Simulation summary

CuSnO2 in P4mm, #99, sheet, 2 layers thick | DFT (LDA) (remark: doubtful) | workfunction 5.48 eV
Cu3Au5 in I4/mmm | DFT-PBEsol | cell parameter a 5.619 Å | c-axis lattice parameter 7.614 Å
ordered In0.5Al0.5N in Cm, #8, Sb_{N} (site 2 of 6), 1 out of 18 | DFT-PBE | computed largest spacing between adjacent energy levels near the Fermi level 0.225 eV | computed E_gap (HOMO-LUMO) 0.000 eV [measured: In0.5Al0.5N (alloy, wurtzite, P63mc): optical gap = 2.56 eV (film, sputtered on sapphire, degenerate n-type 10^20-10^21 cm-3, Burstein-Moss shifted)]
ordered W0.25Mo0.75 in R-3m, #166, neutral Mo_{W}, 32-atom host supercell, W-rich regime | DFT-PBE (remark: doubtful: it includes the strain energy of another functional's geometry) | formation enthalpy -0.05 eV
SnGeSSe3 in Pm | PET-MAD-S 1.6+D3(BJ) (machine-learned potential) | G_H 18.60 GPa | Hill Young's modulus E_H 48.06 GPa | ν_H 0.291
ordered Ge0.5SiSn0.5C in P3m1, #156, neutral C_{Ge}, 24-atom supercell | DFT-PBEsol | average nearest-neighbor outward relaxation at the defect site -0.256 Å | greatest distance moved by any host atom 0.281 Å
(110)-oriented MnFeNi2 surface in P4mm, #99, 5.2 Å thick | DFT-PBE | magnetic moment per atom 1.95 μB per atom
MnP-type PdGe | DFT-PBE | DOS near E_F (about ±0.4 eV) 0.279 states/eV per atom
MoO3 in Pm-3m, #221 | MACE-MPA-0 (machine-learned potential) | atomic volume 14.3 Å^3/atom [measured: MoO3 (Pnma): volume = 12.69 Å³/atom (diffraction)]
(110)-oriented thortveitite-type Mg2As2O7 surface, 5.1 Å thick | HSE06@PBE (remark: doubtful: the cells may differ in a second way, such as a distortion that only some of them made, so their differences needn't come from the stated change) | valence band maximum below the vacuum level 9.05 eV
(0001)-oriented LuAl3 surface in P63/mmc, #194, 4.6 Å thick | DFT-r2SCAN | mean NN distance 2.724 Å | slab thickness d between the centres of the outermost atoms 2.348 Å | shortest interatomic distance d_min 2.675 Å
TaNbS2Te2 in P-6m2, neutral Te vacancy, 24-atom cell, from the pure elements | MACE-MPA-0 (machine-learned potential) (remark: doubtful: it includes the strain energy of another functional's geometry) | formation enthalpy 1.70 eV
bronze-phase TiO2 | DFT-HSE06 | computed band gap E_g 4.50 eV [measured: band gap = 3.15 eV (bronze, TiO2(B))]
ordered Sn0.5Si0.5O2 in C2221, #20, P_{O} (site 1 of 2), 1 out of 16 | DFT-PBE | total magnetization of the cell 1 Bohr magnetons | highest spin magnetic moment among all atomic sites 0.371 Bohr magnetons
LiH in I4/mmm, #139, Mg_{Li}, -1% (001) epitaxial strain, dopant fraction 1/27 | DFT-PBEsol | cell parameter a 2.787 Å | c-axis lattice parameter 4.128 Å | average distance from the dopant site to its 6 nearest neighbors 1.966 Å | ΔV/V (per-atom volumes) 2.542 %
Pb2SnI6 in P-3m1, #164 | PBE+D3(BJ) | cell parameter a 4.528 Å | c-axis lattice parameter 20.93 Å